KTlO (No. 160)
functional: r²SCAN+rVV10
static dielectric constant: 11.4

HoCu3I6 (No. 31)
functional: r2SCAN
static dielectric constant: 7.0

3R-ZrCl2 (R3m)
functional: HSE06+D3
static dielectric constant: 9.1

montroydite (HgO) (Pnma)
functional: r²SCAN+D4
static dielectric constant: 10.0
expt.: static permittivity = 12.6 (red, 298 K, at 100 kHz)

Pb2OF2 (No. 132)
functional: r2SCAN
static dielectric constant: 17.5

SrGeF (No. 166)
functional: r2SCAN
static dielectric constant: 12.9

La2MgTiO6 (No. 11)
functional: PBEsol
static dielectric constant: 49.6
expt.: La2MgTiO6 (P21/c): static permittivity = 28.4 (powder, Hakki-Coleman microwave resonator)

RbSbB6O12 (R-3)
functional: r²SCAN+rVV10
static dielectric constant: 4.5

NaLaO2 (No. 166)
functional: r2SCAN
static dielectric constant: 20.2

CsTlTe2 (No. 119)
functional: r²SCAN+rVV10
static dielectric constant: 14.2

rhombohedral SbI3 (R-3)
functional: r²SCAN+rVV10
static dielectric constant: 16.7
expt.: static permittivity = 9.1 (at 3.75e8 Hz)

BaB2O4 (No. 161)
functional: HSE06
static dielectric constant: 8.2
expt.: static permittivity = 6.7 (β, in the basal plane, constant stress)

PbSb2S4 (R-3m)
functional: r2SCAN
static dielectric constant: 265.2

LiSnP (No. 160)
functional: r2SCAN
static dielectric constant: 16.9

KAsTe2 (No. 166)
functional: r²SCAN+rVV10
static dielectric constant: 70.2

Cs2PbBi2Te5 (No. 160)
functional: r²SCAN+rVV10
static dielectric constant: 36.2